Calculated properties

Measurements on La (Fm-3m) find a volume of 37.30 Å³/atom (diffraction). WC predicts that fcc lanthanum metal (Fm-3m, #225) has a volume per atom of 34.1 A^3/atom.

In the lab, Y3TaO7 (C2221) shows a = 7.424, b = 10.476, c = 7.452 Å (diffraction, on the paper's own axes). PBEsol gives Y3TaO7 (C2221, #20) (uniaxial strain ε = -2% along [010]) a lattice constant a of 7.510 Å, a unit-cell edge length b of 10.23 Å, a cell parameter along the c axis of 7.438 Å, a ρ_calc of 6.506 g/cm^3, a mean NN distance of 2.085 Å and a minimum distance from Ta to its nearest neighbors of 1.923 Å.

LDA gives Ru2Co2Ni (R3m, #160) a theoretical band gap E_g of 0.00 eV.

LDA predicts that WMo2S4Se2 (Cm) (+1.5% uniaxial strain along [010], other dimensions held) has a theoretical band gap E_g of 0.75 eV.

HSE06@PBE gives Sb2STe2 (R3m, #160) (+0.75% (0001) biaxial strain) a theoretical lowest direct bandgap of 0.577 eV.

PBEsol predicts that SnGe (F222, #22) (-3.6% (100) biaxial strain) has a lattice constant a of 3.154 Å, a unit-cell edge length b of 7.343 Å, a cell parameter along the c axis of 22.68 Å, a ρ_calc of 7.259 g/cm^3, a mean NN distance of 2.694 Å and a minimum distance from Sn to its nearest neighbors of 2.750 Å.

r2SCAN predicts that HfTi5N6 (P-1, #2) (+2.4% (100) biaxial strain) has a DOS near E_F (about ±0.4 eV) of 0.402 states/eV per atom, an E_strain of 21.10 meV/atom and a direction-averaged in-plane stress σ_ip (positive for tension) of 13.29 GPa.

GW (G₀W₀@PBE) predicts that NaMgAs (P4/nmm, #129) has a theoretical band gap E_g of 1.60 eV.

Experiment gives Gd (P63/mmc) an ordered moment of 6.44 μB (single crystal, for Gd, local 4f moment by spin density integration, below saturation at unstated measurement temperature, excludes conduction electron polarization, polarized neutron diffraction). PBEsol+SOC predicts that alpha-elemental gadolinium has a mean Fermi velocity ⟨v_F⟩ of 1.475 10⁵ m/s and a largest single-site spin moment (m_max) of 6.981 μ_B.

LDA gives Y2Sc2InN5 (C2/m, #12) a formation energy per atom of -1.73 eV atom⁻¹.

When AlN (F-43m) is measured, the band gap is 5.34 eV (zinc blende, indirect). GW (G₀W₀@PBE) predicts that AlN (F-43m) has a theoretical band gap E_g of 4.63 eV.

vdW-DF predicts that CdHgZn2S4 (Cm, #8) has a harmonic mean of the directional hole effective masses of 0.320 m0.

GFN1-xTB (tight binding) predicts that Si5GeN8 (Pm) (+1.5% biaxial strain in the (001) plane) has a volume per atom of 11.8 A^3/atom.

PBE+D3(BJ) gives ZrSSe (P3m1) a volume per atom of 23.1 A^3/atom.

GW (G₀W₀@PBEsol) gives Cs3BrI2 (P4/mmm, #123) a theoretical lowest direct bandgap of 5.967 eV.

PBE predicts that ZrTiMoN3 (P3m1, #156) has a formation energy per atom of -1.17 eV atom⁻¹.

PBE gives WMoSe2Te2 (Imm2, #44) a harmonic mean of the directional hole effective masses of 1.145 m0.

PBE gives ScPb2TaO6 (Pmm2, #25) (remark: doubtful) a harmonic mean of the directional hole effective masses of 0.529 m0.

r2SCAN predicts that RbCOF3 (rubidium trifluoromethanolate) (P21/c, #14) has a volume per atom of 15.5 A^3/atom.

optB88-vdW predicts that CdHgSn2S4 (P3m1, #156) has a volume per atom of 27.7 A^3/atom.

PBE predicts that Se (C2/m) (at 0.5 GPa) (remark: doubtful) has a DOS near E_F (about ±0.2 eV) of 0.189 states/eV per atom.

PET-MAD-S 1.6 (machine-learned potential) predicts that Sn2Ge3Se4Te (I4mm, #107) (remark: without LO-TO splitting) has a highest Γ-point phonon frequency of 195 cm-1.

PBEsol gives Sc2YGaN4 (Pmmm, #47) (remark: without LO-TO splitting) a highest Γ-point phonon frequency of 608 cm-1.

r2SCAN gives Y3CF5 (P-62m, #189) (at 2 gigapascals) a volume per atom of 14.0 A^3/atom.